rVV10 run on HfAs2O6F2 in P-3m1 finished: cell volume per atom = 15.0 Å³/atom
TM run on Bi2AsSe2 in C2/m finished: cell volume per atom = 27.1 Å³/atom
HSE06 run on Ga2Al2P3Bi in P3m1 finished: formation energy = -0.39 eV/atom
HISS run on InGa3P2As2 in P3m1 finished: calculated min. direct gap = 1.225 eV
r²SCAN run on CaCuGe in P-6m2 (remark: doubtful) finished: mean density of states in a window of roughly ±0.2 eV centred on EF = 0.327 states/eV per atom, ⟨vF⟩ = 6.766 10⁵ m/s
MACE-MPA-0 (machine-learned potential) run on NbPd2Zn in I4/mmm finished: compression modulus = 155 GPa
SevenNet-0 (machine-learned potential) run on Sr2CaZn3 in P4/mmm finished: cell volume per atom = 28.5 Å³/atom
CHGNet 0.3.0 (machine-learned potential) run on MnAlF5 in Immm, (100)-plane biaxial strain: +0.8% finished: cell volume per atom = 12.9 Å³/atom; vs lab value: unstrained MnAlF5 (Cmcm): volume 12.03 Å³/atom (diffraction)
PBEsol run on TiPd2Sn in P4/mmm finished: compression modulus = 146 GPa
PET-OMAD-S (machine-learned potential) run on TiV2Ga3 in Cmmm finished: min. optical phonon freq. at Γ (imag. as negative) = 166.7 cm-1
HSE06 run on BaAl2Sn2 in I4/mmm (remark: doubtful: it relaxed to a cell whose proportions differ from the given one's by over 8%) finished: calculated energy band gap = 0.00 eV
r²SCAN run on KBrCl2 in R-3m (remark: without LO-TO splitting) finished: ω_max(Γ) = 274 cm-1
MACE-MPA-0 (machine-learned potential) run on Cd6HfO8 in Fm-3m finished: compression modulus = 111 GPa
EAM (force field) run on TaMo5 in Cmmm (remark: without LO-TO splitting) finished: ω_max(Γ) = 273 cm-1
r²SCAN run on MoSi in P2_13 finished: formation energy = -0.32 eV/atom
HSE06 run on HfZr2TiN2 in Amm2 finished: mean density of states in a window of roughly ±0.4 eV centred on EF = 0.361 states/eV per atom